Li2PdAg2 [P4/mmm] / phonons alone in r2SCAN, at 300 K / r2SCAN electron mean free path at 300 K 26.1 nm
Mg2Au [P6222] / DFT-r2SCAN / intermediate-to-maximum principal plasma frequency ratio 0.78 / solar absorptance αs (flat surface) 20 % / T_vis (daylight, 10 nm thick film) 21 % / −ε′/ε″ (300 nm) 1.65 / 300 nm reflectivity 68 % / polarization-dependent reflectance difference (300 nm) 4 points
La2CoIrB2 [P21] / phonons alone in r2SCAN, at 300 K / r2SCAN electron mean free path at 300 K 5.7 nm
NiGa [P6/mmm] / DFT-PBEsol / ΔEf -0.43 eV atom⁻¹ [measured: NiGa (Pm-3m): formation enthalpy = -89.7 kJ/mol (give or take 0.02, by high-temperature direct synthesis calorimetry)]
Ruddlesden-Popper Sr3Hf2O7 [Cmc21] / DFT-HSE06 / computed minimum direct energy gap 5.86 eV / crystal density 6.95 g/cm3 / energy above the convex hull of competing phases 4 meV/atom
ScNi4As2 [P42/mnm] / DFT-r2SCAN / crystal density 7.76 g/cm3 / energy above the convex hull of competing phases -20 meV/atom / crystal binding energy relative to isolated atoms 4.65 eV atom⁻¹ / electronic density of states at the Fermi level N(EF) 0.58 per eV per atom
CaBeGe [P-6m2] / DFT-PBEsol / magnetic moment 0.00 μB/atom
ordered Hg0.5Zn0.5Te [Pna21] / r2SCAN+rVV10 / bulk modulus K 47 GPa
CsK2P [P-3m1] / r2SCAN+rVV10 / ΔEf -0.36 eV atom⁻¹
Hf5Tc3O [P4/mmm] / DFT-PBEsol / bulk modulus K 192 GPa
Hf5AuBi2 [I4/mcm] / r2SCAN+rVV10 / atomic volume 21.6 Å³/atom
zinc ferrite (ZnFe2O4) [Fd-3m], temperature: 300 / Boltzmann equation in PET-OMat, on a structure that the potential relaxed and DFT didn't / wave-like tunneling fraction of κL at 300 K from the Boltzmann transport equation with a machine learning potential 3.62 % / fraction of the scattering of heat-carrying phonons arising from four-phonon (4ph) processes at 300 K in a Boltzmann transport calculation with a machine learning interatomic potential (MLIP) 4.1 % / MLIP-BTE mean free path Λ50 at 50% thermal conductivity accumulation at 300 K 95.9 nm / a-axis lattice thermal conductivity at 300 K (BTE, machine-learned potential) 18.18 W m-1 K-1 / κL along b at 300 K (BTE, MLIP) 18.18 W m-1 K-1 / phonon thermal conductivity along the c axis at 300 K from the BTE with an ML potential 18.18 W m-1 K-1 [measured: thermal conductivity = 0.04 W/(cm K), or 4 W/(m K) (ceramic, 300 K, sintered at 1300 C, longitudinal heat flow), thermal conductivity = 6.28 W/(m K) (spinel, 298 K, approximate)]
Y3AlC3 [Pnma], (100) surface / DFT-r2SCAN / γ_surf 1.06 J/m^2
Mg2SeS [P-4m2], (112) surface / DFT-r2SCAN / ionisation energy 6.45 eV
CeZr7O16 [I-4m2] / DFT-r2SCAN / magnetic moment 0.00 μB/atom
Cs2HgGe [Cmcm], temperature: 300 / Boltzmann equation in r2SCAN / average phonon linewidth-to-frequency ratio at 300 K from the Boltzmann transport equation with r2SCAN 5.90 %